Calculated properties

- niobium disulfide (NbS2) (R-3m): LDA electronic density of states near the Fermi level (within about 0.4 eV) 0.522 states/eV per atom
- CaLaAuZn (F-43m): MACE-MPA-0 (machine-learned potential) bulk modulus K 48 GPa
- CuInSiS4 (I-4), (001) biaxial strain, ε_∥ = +1%, ε_⊥ = 0: r2SCAN (remark: without LO-TO splitting) top zone-centre optical mode 516 1/cm
- PbGeP2 (I-42d), with the lattice vectors of CdGeP2: SCAN electronic density of states near the Fermi level (within about 0.2 eV) 0.265 states/eV per atom
- 2H-molybdenum ditelluride (P63/mmc), -0.5% [1-100] uniaxial strain: r2SCAN+rVV10 a-axis length 3.530 Å, unit-cell edge length c 14.20 Å, ρ_calc 7.590 g/cm^3, mean distance to the closest neighbouring atom 2.717 Å, smallest first-neighbour distance of tellurium 2.717 Å, longest Te–X distance (X = first-shell neighbor) 2.721 Å [experimental value: unstrained MoTe2 (2H, P63/mmc): a = 3.519, c = 13.964 Å (slightly Te-deficient, MoTe2-x with x 0.01-0.1); unstrained MoTe2 (hexagonal, P63/mmc): density 7.7 g/cm³ (298 K)]
- beta-silicon nitride (P63/m), -1% [0001] uniaxial strain: PBEsol (remark: without LO-TO splitting) top zone-centre optical mode 1050 1/cm [experimental value: unstrained Si3N4 (P63/m): highest zone-centre phonon 1047 cm⁻¹ (Raman)]
- TaSi5C4Ge2 (P3m1): SevenNet-0 (machine-learned potential) (remark: without LO-TO splitting) top zone-centre optical mode 804 1/cm
- PdCuSb2 (P-3m1): PBEsol ΔE_f -0.2 eV per atom
- Li2MgTiSe4 (I-4): HLE17 (remark: doubtful) harmonic mean of the directional hole effective masses 1.673 m_e
- ordered Mg0.4Cd0.6S (R3m), -0.75% (0001) biaxial strain: SCAN calculated minimum vertical band gap 2.086 eV
- ScInAl2N4 (C2/m): HSE06 ΔE_f -1.0 eV per atom
- ZrPtNiGa (P-6m2): PBEsol bulk modulus K 180 GPa
- IrAl5 (Pmmm): HSE06 (remark: without LO-TO splitting) top zone-centre optical mode 406 1/cm
- AgHg2BS4 (I-4), with the lattice vectors of AgHg2BSe4: PET-OMat-S (machine-learned potential) frequency of the lowest Γ-point optical mode (negative values denote imaginary frequencies) 10.49 1/cm
- ordered Ga0.25Al0.75N (R3m), -2% (0001) biaxial strain: HSE06 calculated minimum vertical band gap 4.590 eV [experimental value: Ga0.25Al0.75N (alloy, wurtzite, P63mc): band gap 5.25 eV (film, 300 K, deep-UV photoluminescence)]
- CoNi2Cu (P4/mmm): SevenNet-0 (machine-learned potential) (remark: without LO-TO splitting) top zone-centre optical mode 263 1/cm